First-principles data

r2SCAN+rVV10 predicts that C8H6BrN3O2 (P-1) (-1.2% biaxial strain parallel to (001)) has a calculated bandgap energy of 3.01 eV. HSEsol gives Ge3 Si1 (Imm2) a calculated bandgap energy of 0.64 eV. LDA gives C1 S2 (P42/mnm) (at 1.5 gigapascals) a calculated bandgap energy of 1.89 eV. HSE06 predicts that Cd4Hg3S6Se (R3m) has a calculated bandgap energy of 0.94 eV. GW (G0W0@PBE) gives Cr1 Se4 Te2 W2 (P3m1) (-0.75% biaxial strain parallel to (0001)) a calculated bandgap energy of 0.77 eV. PBEsol+DMFT gives Co2 Ge1 La1 Sb1 (P4/nmm) a calculated bandgap energy of 0.00 eV. SOGGA11 gives Zr2N2Te (Immm) (+3% biaxial strain in the (001) plane) a calculated bandgap energy of 0.17 eV. B1WC gives Cd4 Hg1 Se3 Te2 (Cm) (+3% biaxial strain parallel to (100)) (remark: doubtful) a calculated bandgap energy of 0.39 eV. LDA (VWN) predicts that Fe1 Se6 Sr2 W1 (Fm-3m) has a calculated bandgap energy of 0.00 eV. GW (G0W0@PBE) predicts that paraelectric LiTaO3 ([0001], [1-100] shear strain component = +6.75%) has a calculated bandgap energy of 4.50 eV. When unstrained LiTaO3 (R3c) is measured, the band gap is 4.7 eV. PBEsol predicts that Cd6S2Se3Te (Cm) has a calculated bandgap energy of 0.26 eV. HSE06 predicts that Ni7 Pt2 (P-62m) (remark: doubtful: the cell isn't fully relaxed) has a calculated bandgap energy of 0.00 eV. r2SCAN-L predicts that F1 Lu1 O1 (R-3m) has a calculated bandgap energy of 5.40 eV. RS-DDH predicts that wurtzite InP (P63mc) ([0001], [1-100] shear strain component = +0.75%) has a calculated bandgap energy of 1.21 eV. In experiments on InP (P63mc), the band gap is 1.42 eV (nanostructure, 300 K, photoluminescence). BLYP gives LaCrC2 (Amm2) a calculated bandgap energy of 0.00 eV. DD-r2SCANH predicts that F4 Si1 (I-43m) has a calculated bandgap energy of 15.57 eV. HISS+SOC gives Ni1 Si2 Zr1 (Pmn21) a calculated bandgap energy of 0.00 eV. HSE06 gives a sheet of As1 Cl1 Te1 a calculated bandgap energy of 2.28 eV. HSE06+D3(BJ) gives Mo3 Se7 Te1 V1 (P3m1) a calculated bandgap energy of 0.00 eV. HSE06+D3 predicts that C10H5ClSe3 (P-1) has a calculated bandgap energy of 1.57 eV. r2SCAN gives SrAg4 (I4/mmm) (+1.6% biaxial strain in the (100) plane) a calculated bandgap energy of 0.00 eV. HSE06+D3 predicts that O4 Ru1 (C2/c) (+2% biaxial strain parallel to (001)) has a calculated bandgap energy of 3.92 eV. PBEsol gives P2 Zn1 (R3m) (-1% biaxial strain parallel to (11-20)) a calculated bandgap energy of 0.00 eV. When unstrained P2 Zn1 (P43212) is measured, the band gap is 2.1 eV (single crystal, indirect gap). PBEsol+D3(BJ) gives C2INO (P-1) a calculated bandgap energy of 1.76 eV.